Calculated properties

We ran PBEsol on Fe4Co4N in I4/mmm (+2.4% shear strain between [110] and [001]) and found that its net magnetic moment μ is 1.74 Bohr magnetons per atom. When Zn2SSe in P3m1 is calculated with PET-MAD-S 1.6 (machine-learned potential), the average volume per atom is 21.2 Å^3/atom. When Ba₂Lu₂O₅ in Ima2 is calculated with SCAN, the theoretical minimum direct energy gap is 2.532 eV. When C18H12 in C2/c (at 0.5 GPa) is calculated with SCAN+rVV10, the theoretical band gap Eg is 2.56 eV. In experiments on C18H12 (C2/c) at ambient pressure, the optical gap is 3.3 eV (20 K, transmission EELS). When BaAl2S4 in I422 is calculated with LDA, the theoretical band gap Eg is 3.55 eV. When BaAl2S4 (cubic, Pa-3) is measured, the band gap is 4.1 eV. When Zr₄PtIn₂Ga in I4/mmm is calculated with HSE06, the mean density of states in a window of roughly ±0.4 eV centred on EF is 0.548 states/eV per atom. We ran HSEsol+SOC on Mo₄WAl in C2/m and found that its theoretical band gap Eg is 0.00 eV. We ran PBEsol on In3AlN2As2 in Cm and found that its ΔEf is -0.17 eV atom⁻¹. When V₂Ir₃Ag in P4/mmm is calculated with PET-OMAD-S (machine-learned potential), the lowest optical phonon frequency at Γ (imaginary shown as negative) is 57.15 1/cm. When CoNi₂Sn₃ in P3̄m1 is calculated with vdW-DF-cx+SOC, the mean density of states in a window of roughly ±0.2 eV centred on EF is 0.502 states/eV per atom. We ran LDA on PtCoCu₂Al₆ in P3m1 and found that its theoretical band gap Eg is 0.00 eV. We ran r2SCAN on Mg₂AgAlTe₄ in I4̄2m (-1% biaxial strain in the (100) plane) and found that its average electron effective mass is 0.18 m₀.